AsLaTe [No. 62] by MS-PBEl → volume 28.9 Å³ per atom; vs lab value: volume = 28.05 Å³/atom (153 K, diffraction)
GeO₄Zr [No. 88] by PBEsol → volume 10.4 Å³ per atom; vs lab value: volume = 10.41 Å³/atom (diffraction)